{"formula": "Sn3Ce", "sg": "Pm-3m", "xc": "revPBE+D3", "bulk modulus [GPa]": 69, "expt.": "bulk modulus = 54 GPa"}
{"formula": "spinel CdCr2Se4", "sg": "Fd-3m", "xc": "PBE0", "bulk modulus [GPa]": 74, "expt.": "bulk modulus = 81 GPa (powder, 300 K, synchrotron XRD in helium)"}
{"formula": "chalcopyrite SnZnP2", "sg": "I-42d", "xc": "PBEsol, Reuss's bound at 300 K, on the crystal relaxed again in that", "bulk modulus [GPa]": 71, "expt.": "bulk modulus = 69.4 GPa (chalcopyrite, 298 K)"}
{"formula": "zinc blende CdSe", "xc": "vdW-DF-cx", "bulk modulus [GPa]": 51, "expt.": "CdSe (wurtzite, P63mc): bulk modulus = 53 GPa"}